Computed values

Crystal  Space group  Case  Theory  Remark  Result  measured
Ba2PdGe  -  (11-20)-oriented film, thickness t ≈ 9 Å (ordered-cell indices), Ni substitution at the outermost Pd sites  GAM  -  calculated VBM–CBM gap 0.00 eV  -
trigonal Mg6Ir2Ag  P-3m1, no. 164  magnesium-site aluminum (next to 4 Ir and 10 Mg), 1/24 substitution  r²SCAN  -  mean density of states in a window of roughly ±0.4 eV centred on EF 0.381 states/eV per atom  -
orthorhombic MnFe4Pt3Ni4  Pmmm, no. 47  -  GGA-PBEsol  -  mean density of states in a window of roughly ±0.4 eV centred on EF 0.963 states/eV per atom; spin polarisation near the Fermi level -27.30 %; highest spin magnetic moment among all atomic sites 3.087 μ_B  -
monoclinic K5H3F2  C2/m, no. 12  -  SevenNet-l3i5 (machine-learned potential)  -  atomic volume 21.4 Å3/atom  -
monoclinic Sc5AsSe5  C2/m, no. 12  -  r²SCAN  -  atomic volume 21.9 Å3/atom  -
tetragonal CaLa2Cu2O6  I4/mmm, no. 139  (101) facet, 3.7 Å thick film  r²SCAN+D3(BJ)  -  specific surface energy 1.27 J m⁻²  -
orthorhombic ZrPdSi  Pnma, no. 62  palladium-site manganese, 1/8 substitution  GGA-PBEsol  doubtful: the moment doesn't fit the electron count, so bands are partly filled on this k-mesh  total spin magnetic moment of the cell 2.796 μ_B; highest spin magnetic moment among all atomic sites 2.369 μ_B  -
monoclinic Hf5S5Se3Te2  Cm, no. 8  -  HSE06+D3  -  a-axis lattice constant 23.04 Å; unit cell dimension b 3.723 Å; unit-cell edge length c 9.043 Å; ρ 6.768 g/cm³; average nearest-neighbor distance 2.595 Å; angle β between the conventional lattice vectors a and c 102.2 deg  -
Ir4Co  -  (0001)-oriented film, thickness ≈ 11 Å, indexed as {111} in the underlying cubic cell  DFT-LDA  -  magnetization M 0.30 μB per atom  -
tetragonal Ti2WCu  P4/mmm, no. 123  -  GGA-PBEsol  -  bulk modulus 164 GPa  -
rhombohedral Ba2MgAu  R3m, no. 160  (11-20) facet, 4.7 Å thick film  vdW-DF-C09  doubtful: it includes the strain energy of another functional's geometry  specific surface energy 0.67 J m⁻²  -
rhombohedral MgCd3ZnTe5  R3m, no. 160  -  DFT-LDA  -  CBM effective mass 0.07 m_0  -
monoclinic Hf2NiGe2  C2/m, no. 12  (010) facet, 3.9 Å thick film  DFT-LDA  -  mean density of states in a window of roughly ±0.2 eV centred on EF 0.677 states/eV per atom  -
cubic Cs2CeCl6  Fm-3m, no. 225  (111) facet, 6.1 Å thick film  r²SCAN+D4  -  ionization potential (IP) 7.33 eV  -
cubic IrAsTe  P213, no. 198  -  PET-OMAD-S (machine-learned potential)  -  heat of formation -0.41 eV/atom  -
4H-SnS2  P63mc, no. 186  tin-site scandium, 1/8 substitution  HSE06+D3(BJ)  -  calculated largest Eg near the Fermi energy 1.339 eV; calculated energy gap between occupied and unoccupied states 0.000 eV  undoped SnS2 (4-layer polytype, P63mc): band gap 2.22 eV (optical absorption)
monoclinic K2RuBr6  C2/m, no. 12  neutral bromine vacancy (2-fold site), supercell of 36 atoms  r²SCAN  -  mean radial displacement of the defect's first coordination shell (positive outward) 0.229 Å; maximum host-atom displacement 0.325 Å  -
monoclinic In3Al5N8  Cm, no. 8  aluminum-site magnesium (site 4 of 5), 1/10 substitution  r²SCAN  -  a-axis lattice constant 12.03 Å; unit cell dimension b 3.256 Å; unit-cell edge length c 11.46 Å; avg. dopant–NN distance (4 neighbors) 2.085 Å; volumetric strain based on volume per atom 1.404 %  -
tetragonal HfIrGa5  P4/mmm, no. 123  neutral hafnium self-interstitial, supercell size: 28 atoms, reference: pure elements  GGA-PBEsol  -  ΔEf -0.31 eV  -
tetragonal Ru4Zn2SnGe  P4/mmm, no. 123  neutral germanium on the zinc site (8-fold site), supercell size: 32 atoms, reference: pure elements  r²SCAN  -  ΔEf -0.68 eV  -
rhombohedral Sc4Pd2AgIn  R-3m, no. 166  neutral palladium vacancy, supercell size: 32 atoms, reference: pure elements  HSE  doubtful: it includes the strain energy of another functional's geometry  ΔEf 2.92 eV  -
Mg4Pt2Ga3  -  (100) film, about 14 Å thick (on the ordered crystal's own axes), with In for the outermost Mg  HSE  -  calculated VBM–CBM gap 0.00 eV  -
orthorhombic CaTiO3  Pnma  Cu substituting for Ca, 1 in 8  GGA-PBEsol  -  substitution energy 6.77 eV  -
CuAl2PSe2  F222  -  GGA-PBEsol  doubtful: it relaxed to a cell whose proportions differ from the given one's by over 8%  C33 104.6 GPa; C44 42.07 GPa; ν (Hill average) 0.316; longitudinal wave velocity of the polycrystalline aggregate 5.492 km s⁻¹; vt (polycrystal) 2.847 km s⁻¹; Debye temperature derived from elastic moduli 343.3 K  -
tetragonal MnNi3  I4/mmm, no. 139  (100) facet, 7.0 Å thick film  MEAM (force field)  -  specific surface energy 1.90 J m⁻²  -
orthorhombic AgGaSe2  -  -  GGA-PBEsol  -  CBM effective mass 0.05 m_0  -
orthorhombic Y3Co2Al9  Immm, no. 71  -  GGA-PBEsol  -  mean density of states in a window of roughly ±0.4 eV centred on EF 0.426 states/eV per atom  -
trigonal HfTi2Se6  P-31m, no. 162  two-dimensional structure, 1-layer  r²SCAN+D3(BJ)  -  heat of formation -1.28 eV/atom  -
monoclinic Sn2Pt2S5Se3  Pm, no. 6  neutral sulfur vacancy (site 5 of 5), supercell of 24 atoms  GW (G0W0 from r²SCAN)  doubtful  calculated largest Eg near the Fermi energy 0.766 eV  -
orthorhombic Y2InN  Cmcm, no. 63  -  TM  doubtful: it includes the strain energy of another functional's geometry  heat of formation -1.16 eV/atom  -
rhombohedral Mg3V2O8  R-3m, no. 166  oxygen-site sulfur (3-fold site), 1/32 substitution  r²SCAN  -  substitution energy 3.69 eV  -
monoclinic AuCu3In  C2/c, no. 15  indium-site silver, 1/6 substitution  GGA-PBEsol  -  mean density of states in a window of roughly ±0.4 eV centred on EF 0.291 states/eV per atom  -